DFT results

Q: What does DFT-PBE give for the (010) surface of monoclinic ordered Cs0.5Rb0.5LuSe2 in C2/m (slab thickness = 4.2 Å)?
A: The ionization potential is 4.9 eV.

Task: estimate the r²SCAN+D3(BJ) result for an isolated sheet of CdI2-type magnesium bromide (1-layer slab).
Answer: theoretical energy band gap 5.7 eV
When bulk MgBr2 (P-3m1) is measured, the band gap is 8.2 eV.

Q: What does PBE+D3 give for an isolated sheet of monoclinic ordered SnS1.5Se0.5 in Cm (2L) (remark: doubtful)?
A: The ionization potential is 6.1 eV.

Q: What does HSEsol give for an isolated sheet of monoclinic Cd2SbPS6 in Cm (2L) (remark: doubtful)?
A: The E_vac − E_CBM is 4.4 eV.

Q: What does revPBE give for the (010) surface of monoclinic Nb2V2CN3 in Cm (slab thickness = 7.6 Å)?
A: The work function is 3.2 eV.

Q: What does rVV10 give for a film, in (110) orientation, of aluminum arsenide (ca. 8 Å thick)?
A: The ionization potential is 5.4 eV.

Task: estimate the PBE0@PBE result for the (0001) surface of beta-silicon nitride (slab thickness = 4.4 Å).
Answer: E_vac − E_CBM 3.8 eV
Experiment gives Si3N4 (amorphous) an electron affinity of 2 eV.

Q: What does DFT-HSE06 give for cubic barium tin oxide in Pm-3m?
A: The theoretical energy band gap is 2.6 eV.
In the lab, it shows a band gap of 2.99 eV (cubic perovskite, single crystal, 300 K, optical absorption).

Q: What does PW91 give for I substituting for Se in pyrite-type ZnSe2 in Pa-3 (1 in 16) (remark: doubtful: it includes the strain energy of another functional's geometry)?
A: The energy of substitution is 0.6 eV.

Task: estimate the PBEsol+U result for the (100) surface of tetragonal sodium lanthanum titanate in I-42m (slab thickness = 8.2 Å).
Answer: E_vac − E_CBM 3.4 eV

Q: What does DFT-PBEsol give for a neutral C vacancy in Zr4ZnGeC2 in P-6m2 (32-atom cell, from the pure elements) (remark: doubtful: it includes the strain energy of another functional's geometry)?
A: The E_f is 2.9 eV.

Q: What does rev-vdW-DF2 give for monoclinic Ca12N4AsP3 in Pm (remark: doubtful: it includes the strain energy of another functional's geometry)?
A: The mixing enthalpy with respect to Pnma Ca3NAs and Pnma Ca3NP is 1.637 meV per atom.

Q: What does DFT-PBE give for the (101) surface of tetragonal germania (slab thickness = 7.3 Å)?
A: The E_vac − E_CBM is 4.8 eV.

Task: estimate the HSE06@PBE result for a sheet of Bi2Te3 in R-3m (2 layers).
Answer: E_vac − E_CBM 4.2 eV
Measurements on Bi2Te3 (R-3m) find an electron affinity of 5.2 eV.

Q: What does DFT (LDA) give for an isolated sheet of hexagonal boron nitride in P-6m2 (2L) (remark: doubtful)?
A: The E_vac − E_CBM is 1.8 eV.
As measured, BN (cubic, F-43m) has an electron affinity of -0.3 eV.

Task: estimate the PBE+D3(BJ) result for SnCuO2 in P4mm.
Answer: lattice parameter a 3.848 Å, c-axis length 4.129 Å, volumetric mass density 5.819 g/cm^3, avg. NN distance r_NN 2.032 Å and average interlayer spacing 4.129 Å

Q: What does PBE0@PBE give for Y2Si3N4O3 in P-421m?
A: The theoretical minimum direct energy gap is 5.630 eV.

Q: What does DFT-PBEsol give for orthorhombic ordered Na0.5Li0.5CuO in Immm?
A: The CBM effective mass is 0.79 mₑ.

Task: estimate the DFT-PBEsol result for the (001) surface of B1 hafnium mononitride (slab thickness = 6.8 Å).
Answer: near-Fermi-level density of states (DOS, window half-width ≈ 0.2 eV) 0.320 states/eV per atom

Task: estimate the DFT-PBE result for the (100) surface of orthorhombic ordered In0.5Ga0.5N in Pmn21 (slab thickness = 8.5 Å).
Answer: γ_surf 1.2 J/m2

Q: What does DFT-PBEsol give for the (010) surface of α-HGaO2 (slab thickness = 4.5 Å)?
A: The E_vac − E_CBM is 5.7 eV.

Q: What does DFT-r2SCAN give for a neutral Te vacancy (site 3 of 4) in Al2Te3 in R3 (30-atom cell, Al-rich) (remark: doubtful: it includes the strain energy of another functional's geometry)?
A: The E_f is 2.6 eV.

Task: estimate the DFT-PBE result for the (11-20) surface of PdNiAl3 in P3m1 (4.1 Å film) (remark: doubtful: it includes the strain energy of another functional's geometry).
Answer: γ_surf 1.6 J/m2

Task: estimate the MACE-MPA-0 (machine-learned potential) result for the (11-20) surface of hexagonal MgReN2 in P63/mmc (slab thickness = 7.2 Å).
Answer: γ_surf 1.2 J/m2

Q: What does rigid-ion Morse (force field) give for monoclinic SnGeSi4O12 in C2?
A: The Hill shear modulus is 79.88 GPa, the Young's modulus (Voigt–Reuss–Hill average) is 200.8 GPa, the highest Γ-point phonon frequency of the simulation cell is 1043 1/cm, the mixing enthalpy with respect to C2/c SnSi2O6 and C2/c GeSi2O6 is 6.574 meV per atom, the Poisson's ratio (Voigt–Reuss–Hill average) is 0.257 and the aggregate compressional wave velocity V_P is 7.873 km/s.

Task: estimate the LAK result for a neutral Sb-on-Ga antisite defect in trigonal GaAl2Sb3 in P3m1 (24-atom supercell, referenced to the pure elements) (remark: doubtful: it includes the strain energy of another functional's geometry).
Answer: E_f 2.4 eV

Q: What does DFT-PBEsol give for trigonal Cd2PI in P3m1?
A: The lowest optical phonon frequency at Γ (imaginary shown as negative) is 29.84 1/cm.

Task: estimate the DFT-PBE result for orthorhombic LiBC5 in Amm2.
Answer: volume per atom 9 Å³/atom

Q: What does rev-vdW-DF2 give for the (110) surface of SnSiC2 in I-42d (10.1 Å film) (remark: doubtful: it includes the strain energy of another functional's geometry)?
A: The γ_surf is 2.6 J/m2.

Task: estimate the MACE-MPA-0 (machine-learned potential) result for the (110) surface of orthorhombic ordered Zr0.5Ti0.5O2 in Pmc21 (slab thickness = 7.1 Å) (remark: doubtful).
Answer: γ_surf 0.4 J/m2

Task: estimate the PBE+U result for tetragonal ordered Ba0.5Ca0.5Hf0.25Ti0.75O3 in P-4 (remark: doubtful).
Answer: harmonic average of the effective mass of holes over crystal directions 1.242 mₑ

Q: What does DFT (LDA) give for the (11-20) surface of trigonal ordered Mg0.5Cd0.5Se in P3m1 (slab thickness = 10.7 Å)?
A: The E_vac − E_CBM is 4.2 eV.